DFT results

Task: estimate the LAK result for Fe2CoGa (space group F-43m).
Answer: volume 12.6 Å^3/atom
In experiments on Fe2CoGa (Fm-3m), the volume is 11.99 Å³/atom (diffraction).

Q: What does r²SCAN give for FeNb2 (space group I4/mcm, no. 140)?
A: The volume is 15.5 Å^3/atom.